DFT results

Experiment gives PbTe (Fm-3m) a = 6.454 Å (fcc, 298 K). Calculations on rock-salt PbTe in Fm-3m with DFT (PBEsol) yield a unit cell dimension a of 6.445 Å.
With DFT (PBE), we obtain for zinc replacing lithium in LiRuGa4 in P4/mmm (site fraction 1/4) a unit cell dimension a of 4.438 Å, a length of lattice vector c of 5.376 Å, a mean dopant-site bond length (CN = 10) of 2.647 Å and a lattice volume change on a per-atom basis of 0.910 %.
Calculations on CoMnN2 in R3m with DFT (PBEsol) yield a unit cell dimension a of 2.978 Å, a length of lattice vector c of 14.51 Å, a calculated density of 6.341 g/cc, an average nearest-neighbor distance ⟨d_NN⟩ of 1.784 Å and a shortest interatomic distance of 1.745 Å.
Calculations on tungsten replacing zirconium in ZrAl3 in C2/m (site fraction 1/8) with r2SCAN meta-GGA yield a unit cell dimension a of 5.614 Å, a unit cell dimension b of 5.613 Å, a length of lattice vector c of 9.007 Å, a mean dopant-site bond length (CN = 12) of 2.842 Å and a lattice volume change on a per-atom basis of -2.012 %.
With DFT (PBE), we obtain for HfZr2N3 in P-3m1 a unit cell dimension a of 3.233 Å and a length of lattice vector c of 15.89 Å.
With r2SCAN meta-GGA, we obtain for magnesium replacing gallium in ordered AgGaTe0.5Se1.5 in Fmm2 (site fraction 1/8) a unit cell dimension a of 7.950 Å, a unit cell dimension b of 8.274 Å, a length of lattice vector c of 12.81 Å, a mean dopant-site bond length (CN = 4) of 2.615 Å and a lattice volume change on a per-atom basis of 0.548 %.
With DFT (PBEsol), we obtain for TaNbO5 in P2/m a unit cell dimension a of 3.837 Å, a unit cell dimension b of 7.717 Å and a length of lattice vector c of 6.772 Å.
Calculations on P substituting for C (site 1 of 2) in Si3C2Ge in P21 (1 in 8) with DFT (PBE) yield a unit cell dimension a of 3.367 Å, a unit cell dimension b of 5.633 Å, a length of lattice vector c of 9.101 Å, a mean dopant-site bond length (CN = 4) of 2.243 Å and a lattice volume change on a per-atom basis of 5.686 %.
With DFT (PBEsol), we obtain for SnGeSiN4 in Pm a unit cell dimension a of 8.008 Å, a unit cell dimension b of 3.127 Å, a length of lattice vector c of 8.047 Å and a lattice angle β of the conventional cell of 117.3 degrees.
With DFT (PBE), we obtain for Ba2ZrSnO6 in I4/m a unit cell dimension a of 5.940 Å and a length of lattice vector c of 8.400 Å.
Calculations on Ta substituting for Sr in SrPt2 in Fd-3m (1 in 8) with r2SCAN meta-GGA yield a unit cell dimension a of 7.803 Å, a mean dopant-site bond length (CN = 16) of 3.258 Å and a lattice volume change on a per-atom basis of -0.925 %.
With PBE+D3(BJ), we obtain for Ga2TeSe in Cm a unit cell dimension a of 10.55 Å, a unit cell dimension b of 3.988 Å, a length of lattice vector c of 5.209 Å, a calculated density of 5.462 g/cc, an average nearest-neighbor distance ⟨d_NN⟩ of 2.540 Å and a lattice angle β of the conventional cell of 106.3 degrees.
With DFT (PBE), we obtain for a phosphorus substitutional in Ge in P-3m1 (-2% biaxial strain in the (0001) plane, 1/36 doping) a unit cell dimension a of 3.983 Å, a length of lattice vector c of 6.725 Å, a mean dopant-site bond length (CN = 4) of 2.422 Å and a lattice volume change on a per-atom basis of -0.402 %.
With DFT (PBE), we obtain for TaW2 in P-3m1 a unit cell dimension a of 4.550 Å, a length of lattice vector c of 2.793 Å, a calculated density of 18.19 g/cc, an average nearest-neighbor distance ⟨d_NN⟩ of 2.780 Å and a shortest interatomic distance of 2.773 Å.
Calculations on gallium replacing silicon (site 1 of 2) in GeSi2N4 in P21/m (site fraction 1/8) with DFT (PBEsol) yield a unit cell dimension a of 7.806 Å, a unit cell dimension b of 2.986 Å, a length of lattice vector c of 7.803 Å, a mean dopant-site bond length (CN = 4) of 1.873 Å and a lattice volume change on a per-atom basis of 2.213 %.
With DFT (PBEsol), we obtain for GaB2Al3N6 in P31m a unit cell dimension a of 5.094 Å and a length of lattice vector c of 4.766 Å.
Experimentally, ZrSiO4 (I41/a) has a = 4.738, c = 10.506 Å and a density of 5.16 g/cm³ (reidite, scheelite type). With DFT (PBE), we obtain for reidite (ZrSiO4) a unit cell dimension a of 4.770 Å, a length of lattice vector c of 10.63 Å, a calculated density of 5.036 g/cc, an average nearest-neighbor distance ⟨d_NN⟩ of 1.747 Å and a shortest interatomic distance of 1.666 Å.
With r2SCAN meta-GGA, we obtain for gallium replacing cadmium in Cd2ZnTe3 in Cm (site fraction 1/10) a unit cell dimension a of 7.846 Å, a unit cell dimension b of 13.62 Å, a length of lattice vector c of 4.502 Å, a mean dopant-site bond length (CN = 4) of 2.795 Å and a lattice volume change on a per-atom basis of 0.000 %.
With DFT (PBEsol), we obtain for fluorine replacing oxygen (site 2 of 3) in ordered Mg0.75Cd0.25O in P4/mmm (-1% biaxial strain in the (001) plane, 1/16 doping) a unit cell dimension a of 4.352 Å, a length of lattice vector c of 4.516 Å, a mean dopant-site bond length (CN = 6) of 2.297 Å and a lattice volume change on a per-atom basis of 1.906 %.
With DFT (PBE), we obtain for ordered Ge0.2Si0.8 in R-3m a unit cell dimension a of 3.911 Å and a length of lattice vector c of 47.85 Å.
With DFT (PBE), we obtain for PbGe in F-43m a unit cell dimension a of 6.444 Å.
Calculations on bismuth replacing tellurium (next to 2 Mo and 1 Re) in MoReS2Te2 in Imm2 (x_Bi = 12.5%) with r2SCAN meta-GGA yield a unit cell dimension a of 7.035 Å, a unit cell dimension b of 7.428 Å, a length of lattice vector c of 10.30 Å, a mean dopant-site bond length (CN = 3) of 2.985 Å and a lattice volume change on a per-atom basis of 1.032 %.
Calculations on antimony replacing molybdenum in ordered Mo0.5W0.5S2 in P-6m2 (site fraction 1/4) with PBE+D3(BJ) yield a unit cell dimension a of 3.230 Å, a length of lattice vector c of 11.95 Å, a mean dopant-site bond length (CN = 6) of 2.522 Å and a lattice volume change on a per-atom basis of 3.766 %.
Experiment gives Au (P63/mmc) a = 2.9, c = 4.88 Å (diffraction). With DFT (PBE), we obtain for hcp Au in P63/mmc a unit cell dimension a of 2.909 Å and a length of lattice vector c of 4.904 Å.